Computed values

Within r2SCAN, Nb$_4$NiSi (P4/mcc, #124) is found to have a calculated band gap of 0.00 eV. When it is measured, the band gap is 0 eV (a metal, no gap).